Computed values

| Compound | Symmetry | Functional | Mean atomic volume [Å³/atom] | measured |
|---|---|---|---|---|
| Co2C | Pnnm | PET-OMat-S (machine-learned potential) | 9.1 | volume = 9.38 Å³/atom (diffraction) |